With DFT-PBE, we obtain for UCoAs2 [P4/nmm] a max. atomic moment of 1.47 Bohr magnetons, a Js of 0.00 T, a Fermi-level spin polarization magnitude of 0.0 % and a FM stabilisation energy against the most favourable competing order of -27 meV per magnetic atom. In experiments on it, the saturation moment per atom is 0.45 μB. With DFT-r2SCAN, we obtain for NiCoF6 [R-3, No. 148] a max. atomic moment of 1.70 Bohr magnetons, a Js of 0.40 T and a FM stabilisation energy against the most favourable competing order of 33 meV per magnetic atom.